Computed values

Compound; Symmetry; System; Functional; Remark; Highest Γ-point phonon frequency [cm-1]; measured
O8 Ti1 Zn6; Fm-3m; ε = +1.5% along [111], all other strain components zero; GGA-PBEsol; without LO-TO splitting; 607; -
dimagnesium silicide (Mg2Si); Fm-3m; +1.5% (110) biaxial strain; GGA-PBEsol; without LO-TO splitting; 279; unstrained Mg2Si (Fm-3m): highest zone-centre phonon 266.9 cm⁻¹ (300 K, infrared-active TO mode)
Al3 Cu1 Ge2 Mg3; P-62m; -; PET-MAD-S 1.6 (machine-learned potential); without LO-TO splitting; 335; -
As4 Cu1 Zr2; P-4m2; (001)-plane biaxial strain: +1.5%, cell clamped out of plane; GGA-PBEsol; without LO-TO splitting; 232; -
ordered AgSn0.5Ge0.5Cl3; R3; -; GGA-PBEsol; without LO-TO splitting; 265; -
Cu2 Fe1 Ni1; P4mm; -; EAM (force field); without LO-TO splitting; 291; -
manganese(II) metasilicate (MnSiO3); R-3; -; r²SCAN; without LO-TO splitting; 791; -
B2 C1 Mo1 Ta2; Pm; -; MACE-MPA-0 (machine-learned potential); without LO-TO splitting; 742; -
Hf1 Nb1 Zn2; Fm-3m; -; DFT-LDA; without LO-TO splitting; 198; -
WC-type tantalum(IV) carbide; -; +1.12% shear deformation between [11-20] and [1-100]; HSE; without LO-TO splitting; 514; -
ordered Ba0.5Ca0.5Au2Si2; Cmmm; -; HSE; without LO-TO splitting; 398; -
Ag4 In1 S8 Y3; C2/m; -; MACE-MPA-0 (machine-learned potential); without LO-TO splitting; 347; -
Cl6 Na2 Sn1 Sr1; R3; -; B3LYP+SOC; without LO-TO splitting; 214; -
CdS; P63mc; -; MACE-MPA-0 (machine-learned potential); without LO-TO splitting; 275; CdS (F-43m): highest zone-centre phonon 246 cm⁻¹ (film, 4.1 nm, 100 K, in situ resonant Raman)
Be1 Cd4 S5; I-4m2; -; GGA-PBEsol; without LO-TO splitting; 501; -
VRh; Cmmm; -; DFT-LDA; without LO-TO splitting; 315; -